Simulation summary

With r2SCAN+rVV10, we obtain for C18H17Cl2NO5 in P1 a V/N of 10 A^3/atom. In experiments on it, the volume is 10.88 Å³/atom (296 K, diffraction).